Computed values

With GGA-PBE, we obtain for trigonal In2AuCl3 in P-3m1 (at 3 GPa) a V/N of 26.2 Å³/atom. Calculations on monoclinic GeSiO4 in P2 with GGA-PBEsol yield a V/N of 13.2 Å³/atom. With r²SCAN+D4, we obtain for BP in P63mc (at 10 GPa) a V/N of 11.0 Å³/atom. Measurements on BP (F-43m) at ambient pressure find a volume of 11.68 Å³/atom (diffraction). With GGA-PBEsol, we obtain for rhombohedral Zr3Mo3GaSn in R3 (+2.25% uniaxial strain along [1-100]) a V/N of 18.1 Å³/atom. With GGA-PBEsol, we obtain for monoclinic HfTi2TaSi8 in Pm a V/N of 14.6 Å³/atom. With r²SCAN, we obtain for SrCu2S2 in I4/mmm a V/N of 17.8 Å³/atom. Calculations on rhombohedral InGa4N5 in R3m (+3% biaxial strain in the (0001) plane) with PET-OMat-S (machine-learned potential) yield a V/N of 13.2 Å³/atom. With PET-OMAD-S (machine-learned potential), we obtain for rhombohedral In2Ga3P5 in R3m (at 2 GPa) a V/N of 21.6 Å³/atom. With GGA-PBEsol, we obtain for hexagonal Ge3Si3N8 in P-6 a V/N of 11.4 Å³/atom. With SevenNet-0 (machine-learned potential), we obtain for rhombohedral In5Ga2PAs6 in R3m (-1.5% biaxial strain in the (0001) plane) a V/N of 26.9 Å³/atom. With r²SCAN, we obtain for cubic BaTiO3 in Pm-3m a V/N of 12.9 Å³/atom. In experiments on it, the volume is 12.89 Å³/atom (diffraction). With GGA-PBEsol, we obtain for triclinic NaCrMn3O8 in P-1 a V/N of 12.2 Å³/atom. With PET-OMAD-S (machine-learned potential), we obtain for trigonal Ga5AlN6 in P3m1 (+0.8% biaxial strain in the (0001) plane) a V/N of 11.4 Å³/atom. With GGA-PBEsol, we obtain for Zr2CS MAX phase (at 2.5 GPa) a V/N of 14.8 Å³/atom. Experiment gives Zr2CS (P63/mmc) at ambient pressure a volume of 15.12 Å³/atom (diffraction). With r²SCAN, we obtain for tetragonal Y3Si6N11 in P4bm (at 9 GPa) a V/N of 11.2 Å³/atom. With rev-vdW-DF2, we obtain for SnWMoSe6 in P3m1 a V/N of 22.2 Å³/atom. With GGA-PBE, we obtain for cubic Sn4Ge3C in P-43m a V/N of 26.0 Å³/atom. Calculations on Sc2Ta2GaAs in F222 (+1.6% biaxial strain in the (010) plane) with PET-MAD-S 1.6 (machine-learned potential) yield a V/N of 18.2 Å³/atom. Calculations on tetragonal LiGdOS in P4/nmm (+1% biaxial strain in the (001) plane) with MACE-MPA-0 (machine-learned potential) yield a V/N of 16.6 Å³/atom. With PET-OMAD-S (machine-learned potential), we obtain for orthorhombic KC in Immm a V/N of 25.5 Å³/atom. Measurements on KC (C2/m) find a volume of 32.07 Å³/atom (diffraction). With SevenNet-0 (machine-learned potential), we obtain for cubic KIrIn in F-43m a V/N of 26.5 Å³/atom. Calculations on monoclinic HfPtS4 in C2/m with r²SCAN+rVV10 yield a V/N of 20.9 Å³/atom. Calculations on L12 Fe3Ga in Pm-3m (-0.8% uniaxial strain along [001]) with GGA-PBE yield a V/N of 12.2 Å³/atom. As measured, unstrained Fe3Ga (Pm-3m) has a volume of 12.67 Å³/atom (diffraction). Calculations on B2 PtTi in Pm-3m with EAM (force field) yield a V/N of 16.7 Å³/atom. In experiments on it, the volume is 16.26 Å³/atom (diffraction). Calculations on monoclinic PtNiGe2 in P21/c (-3.6% uniaxial strain along [001]) with CHGNet 0.3.0 (machine-learned potential) yield a V/N of 15.5 Å³/atom. Calculations on B1 InN with GGA-PBEsol yield a V/N of 12.5 Å³/atom. In experiments on InN (P63mc), the volume is 15.39 Å³/atom (diffraction). Calculations on InGaAl2O6 in R3 (R3 order with 62% unlike pairs) with GGA-PBEsol yield a V/N of 9.8 Å³/atom. With GGA-PBEsol, we obtain for tetragonal TiCu2Al in P4mm a V/N of 13.4 Å³/atom. Measurements on TiCu2Al (Fm-3m) find a volume of 13.66 Å³/atom (diffraction). Calculations on monoclinic ScAgCl4 in P2/m with PBE+D3(BJ) yield a V/N of 24.7 Å³/atom. With EAM (force field), we obtain for γ-TiCu in P4/nmm (at 12 GPa) a V/N of 13.5 Å³/atom. In the lab, TiCu (P4/nmm) at ambient pressure shows a volume of 14.22 Å³/atom (diffraction). With DFT-LDA, we obtain for rhombohedral Sb2Se3 in R-3m a V/N of 25.4 Å³/atom. As measured, Sb2Se3 (Pnma) has a volume of 27.09 Å³/atom (diffraction). Calculations on Pb2SeTe in R-3m with PET-OMAD-S (machine-learned potential) yield a V/N of 30.9 Å³/atom.